Computed values

ReO3-type WO3, [111] axis strained by +2.4%, remaining dimensions unchanged | GGA-PBEsol | computed energy band gap: 0.5 eV [experiment: WO3 (P21/c): band gap 2.7 eV (n-type)]
InBr (space group Cmcm), constrained to the InI lattice | HSE | computed Eg (direct): 2.064 eV [experiment: unstrained InBr (Cmcm): smallest direct gap 2.33 eV (2 K, polarised reflection)]
GaIr3 (space group P63/mmc) | GGA-PBEsol (remark: doubtful: it includes the strain energy of another functional's geometry) | ΔEf: 0.0 eV atom⁻¹
CuNi2Co (space group C2/m), (001) in-plane biaxial strain of -1% | GGA-PBEsol | distance from Ni to its farthest first-shell neighbor: 2.519 Å | strain along the (001) plane normal: 1.002 %
LiCdPO4 (space group Pnma), -0.75% uniaxial strain along [100] | GGA-PBE | computed Eg (direct): 3.480 eV
LuCs3Br6 (space group Fm-3m), external pressure of 1 GPa | GGA-PBEsol | V/N: 41 Å^3/atom
monoclinic HfO2 (space group P21/c), at 12 GPa | GGA-PBE | V/N: 11 Å^3/atom [experiment: HfO2 (P21/c) at ambient pressure: volume 11.53 Å³/atom (diffraction)]
MoWTe2S2, sheet | PBE+SOC | density of states within about 0.2 eV of the Fermi energy: 0.336 states/eV per atom
GeSi13 (space group R3m), (0001) in-plane biaxial strain of +1% | optB88-vdW | computed energy band gap: 0.8 eV
L12 Pt3Mn (space group Pm-3m) | GGA-PBEsol (remark: without LO-TO splitting) | maximum zone-center phonon frequency (no LO-TO splitting): 210 cm⁻¹
Cu5Fe2Cr5Dy (space group Imm2) | GGA-PBE | ΔEf: 0.2 eV atom⁻¹
GaB3N3P (space group Pmm2), external pressure of 8 GPa | GLLB-SC | hole eff. mass (directional harmonic avg.): 0.512 m_0
face-centered cubic Pt | WC | C44: 81.64 GPa | isotropic Poisson ratio (VRH): 0.389 | longitudinal sound speed in the polycrystalline material: 4.143 km s⁻¹ | transverse sound velocity vt of the polycrystalline aggregate: 1.769 km s⁻¹ | Debye temperature from elastic constants: 240.3 K [experiment: C44 76.5 GPa (single crystal, 300 K), Poisson's ratio 0.39 (298 K), longitudinal speed of sound 3.96 km/s (298 K), transverse speed of sound 1730 m/s, or 1.73 km/s (293 K), Debye temperature 230 K (approximate value)]
Bi3Sb2Te5 (space group R-3m), external pressure of 6 GPa | GGA-PBEsol | computed energy band gap: 0.0 eV
PtZnO3 (space group Cmcm), external pressure of 2 GPa | r²SCAN | a-axis lattice constant: 3.043 Å | b-axis lattice constant: 9.499 Å | cell length c: 7.060 Å | density: 10.04 g/cm³ | average nearest-neighbour interatomic distance: 2.019 Å | shortest Zn–X distance (X in the first shell): 2.031 Å
SnGeSi2O8 (space group Cmmm), (001) in-plane biaxial strain of -0.8% | HSE03 | computed Eg (direct): 3.883 eV